Computed values

With HSE06+D3, we obtain for TlIn3O3(OH)5F (Pmn21) a calculated direct band gap of 2.32 eV, a calculated fundamental gap including spin–orbit effects of 2.31 eV, a D_calc of 6.48 g cm⁻³ and a decomposition energy ΔEd (compound minus competing phases) of 13 meV atom⁻¹.
With r2SCAN meta-GGA, we obtain for Li₂Pt₂B (P4/mbm) (face: (0 0 1)) a surface energy weighted by Wulff facet area fractions of 1.29 J m⁻², a dominant facet family's share of the equilibrium crystal shape (ECS) area of 34 %, an ECS flatness of 1.66, a crystal elongation from the Wulff construction of 1, a sphericity of the equilibrium crystal shape of 0.91 and an E_f of a 5 nm nanoparticle of -0.492 eV/atom.
With DD-RSH-CAM with spin-orbit coupling, we obtain for MoSeS (P-3m1) a calculated DD-RSH-CAM minimum direct gap minus fundamental gap of 0.60 eV.
With r2SCAN+U+rVV10, we obtain for V2O5 (P4/nmm) a bulk modulus K of 68 GPa. Experiment gives V2O5 (Pmmn) a bulk modulus of 50 GPa.
With r2SCAN meta-GGA, we obtain for zinc gallium oxide spinel an ion-clamped dielectric constant (r²SCAN) of 3.84. As measured, it has an electronic permittivity of 3.78 (single crystal, infrared ellipsometry).
With r2SCAN meta-GGA, we obtain for La₅B₄N₉ (Pbcm) a bulk modulus K of 133 GPa.
Calculations on KFeMo2O8 (P-3m1) with r2SCAN+U yield a maximum local magnetic moment of 4.05 μB, a volume magnetization μ0M of 0.00 T and a FM stabilisation energy against the most favourable competing order of -1 meV per magnetic atom.
Calculations on IrSiAsP (P2₁/c) with r2SCAN meta-GGA yield a D_calc of 8.10 g cm⁻³ and a cohesion energy of 4.94 eV/atom.
With HSE06 hybrid DFT, we obtain for gallium(III) nitride (GaN) (P6cc) a calculated direct band gap of 3.04 eV, a calculated fundamental gap including spin–orbit effects of 3.04 eV, a D_calc of 4.94 g cm⁻³ and a decomposition energy ΔEd (compound minus competing phases) of 194 meV atom⁻¹. In experiments on GaN (phase not stated), the band gap is 3.4 eV (direct, approximate). In experiments on GaN (wurtzite, P63mc), the band gap is 3.42 eV (300 K) and the density is 6.09 g/cm³ (300 K).
With r2SCAN meta-GGA, we obtain for Hf₄Si₅Se (Cmcm) an average volume per atom of 17.1 Å³/atom.
Calculations on Hf7Ir2Te2 (Imm2) with r2SCAN meta-GGA yield an average volume per atom of 21.5 Å³/atom.
Calculations on Cs₂RbAl₂AsSe₃ (Pnma) with r2SCAN+rVV10 yield an average volume per atom of 32.8 Å³/atom.
With r2SCAN0, we obtain for Mg₈TaO₃(SO₄)₇F (Cm) a calculated band-gap energy of 8.54 eV.
With r2SCAN meta-GGA, we obtain for antiperovskite Ca₃BiN a modulus of rigidity (G) of 52 GPa and an elastic modulus of 120 GPa.
With r2SCAN+D4, we obtain for V₄O₉ (C2/m) a D_calc of 3.74 g cm⁻³, a decomposition energy ΔEd (compound minus competing phases) of 41 meV atom⁻¹ and a total DOS at the Fermi energy of 0.23 per eV per atom. When V4O9 (orthorhombic, Pnma) is measured, the density is 3.77 g/cm³ (X-ray density).
With r2SCAN meta-GGA, we obtain for LaBi₂Cu₃O₃Se₃ (Pmmn) a heat of formation of -1.23 eV/atom.
Calculations on Cs₂Zn₂₅Te₂₆ (P-4m2) with r2SCAN+rVV10 yield an average volume per atom of 28.9 Å³/atom.
With r2SCANh, we obtain for Sr₇NiSn₈O₂₄ (Pm) (remark: the magnetic order is undecided) a maximum local magnetic moment of 1.62 μB, a volume magnetization μ0M of 0.04 T and a FM stabilisation energy against the most favourable competing order of 0.0 meV per magnetic atom.
Calculations on CsPt4Si4 (I4/m) with r2SCAN meta-GGA yield a D_calc of 10.06 g cm⁻³, a decomposition energy ΔEd (compound minus competing phases) of -25 meV atom⁻¹, a cohesion energy of 5.33 eV/atom and a total DOS at the Fermi energy of 0.13 per eV per atom.
With r2SCAN meta-GGA, we obtain for the (1 0 1) surface plane of Y₂Co₂BeSi (C2/m) a surface energy per unit area of 1.28 J m⁻².
With the study of a defect (r2SCAN+rVV10, against HSE06's band edges), we obtain for a gallium-on-germanium substitution in Sc₂Ge₃Br₁₂ (P-31m) an impurity formation energy for a Fermi level at the center of the band gap of 0.93 eV.
Calculations on Cs2Ta3ReO12 (P4332) with r2SCAN meta-GGA yield a net magnetic moment μ of 0.00 μB/atom.
Calculations on NaLa₄Pd₁₅ (R-3m) with r2SCAN meta-GGA yield a D_calc of 10.01 g cm⁻³, a decomposition energy ΔEd (compound minus competing phases) of 43 meV atom⁻¹, a cohesion energy of 4.57 eV/atom and a total DOS at the Fermi energy of 0.35 per eV per atom.
Calculations on NaBaBe₃As₃ (P4/nmm) with r2SCAN+rVV10 yield a surface energy weighted by Wulff facet area fractions of 0.56 J m⁻², a dominant facet family's share of the equilibrium crystal shape (ECS) area of 39 %, an ECS flatness of 1.86, a crystal elongation from the Wulff construction of 1, a sphericity of the equilibrium crystal shape of 0.87 and an E_f of a 5 nm nanoparticle of -0.598 eV/atom.